Compound, Space group, System, experiment, Method, Remark, Result
HgSbP, P3m1, -, -, r2SCAN meta-GGA, -, width of the spectral range with hyperbolic behavior 0.00 eV; CIELAB chroma 8; L* colour parameter 80; red–green coordinate a* -1; CIELAB b* -8; lowest of the three principal plasma energies 4.72 eV
KCa3N12, P6/mmm, -, -, DFT (PBEsol), -, shear modulus μ 34 GPa; Young modulus 87 GPa
pseudobrookite-type aluminum titanate, -, -, -, HSE06 hybrid DFT, without LO-TO splitting, maximum zone-center phonon frequency (no LO-TO splitting) 907 cm-1
Nb₂MoO₈, No. 14, -, -, r²SCAN+rVV10, -, E_f -2.58 eV/atom
PtCu3Be4, I4/mmm, -, -, r2SCAN meta-GGA, -, width of the spectral range with hyperbolic behavior 0.00 eV; CIELAB chroma 16; L* colour parameter 94; red–green coordinate a* -4; CIELAB b* 16; lowest of the three principal plasma energies 7.98 eV
Hg3AlSn2F9, C2/m, -, -, B3LYP, -, electronic dielectric constant 2.92; minimum optical phonon frequency at q = 0 -75 cm-1; highest Γ-point phonon frequency including LO–TO splitting 606 cm-1
TlZn₄TaO₇, No. 186, temperature: 300, -, "Boltzmann equation in PET-MAD, on a structure that the potential relaxed and DFT didn't", -, "isotropic average of the lattice thermal conductivity κ_l at 300 K from MLP-based BTE calculations 4.05 W m-1 K-1; largest principal value of the lattice thermal conductivity tensor at 300 K (machine learning interatomic potential, phonon BTE) 4.36 W m-1 K-1; smallest eigenvalue of κ_lat (ML potential, phonon BTE, T = 300 K) 3.44 W m-1 K-1; κ_L anisotropy (max/min) at 300 K from the phonon BTE with an ML potential 1.27; MLIP-BTE average κ_lat at 300 K with no isotope scattering 4.14 W m-1 K-1; mean relative phonon linewidth at 300 K (BTE, machine-learning potential) 1.82 %"
Li₂ZrS₃, No. 12, -, -, r2SCAN meta-GGA, -, electronic dielectric constant 6.48; minimum optical phonon frequency at q = 0 78 cm-1; highest Γ-point phonon frequency including LO–TO splitting 393 cm-1; frequency of the softest polar mode 134 cm-1; zero-frequency birefringence 1.12
Mg₂Ni, No. 63, -, Mg2Ni (P6222): volume 17.25 Å³/atom (diffraction), r2SCAN meta-GGA, -, mean atomic volume 16.3 Å^3/atom
Rb₄Au₃Br, No. 123, -, -, "PBEsol, with the gap widened to HSE06's", -, optical dielectric constant ε_∞ with the gap opened to match HSE06 4.6; static dielectric constant with the band gap corrected to the HSE06 value 9.3
InBi₂, No. 129, -, -, r2SCAN meta-GGA, -, total magnetic moment per atom 0.00 μB per atom
Re₁₄RuOs, No. 156, -, -, r2SCAN meta-GGA, -, E_f -0.03 eV/atom
CuAuWTe₄, No. 112, "temperature: 600, bands: hse06, carriers: holes, doping: 19", -, r²SCAN's bands fitted to HSE06's (with spin-orbit coupling), -, E_g of the adopted band structure in HSE06 with spin-orbit interaction 0.70 eV
PbSn₂GeTe₄, No. 8, -, -, r²SCAN+rVV10, -, bulk modulus 36 GPa
Li2Be2S3, R-3m, -, -, HSE06+D3, -, calculated E_g (direct) 4.92 eV; D_calc 2.09 g/cm^3; energy above the convex hull of competing phases 224 meV atom⁻¹
CaCd3Ti2Sn2O12, P1, -, -, HSEsol, -, total magnetic moment per atom 0.00 μB per atom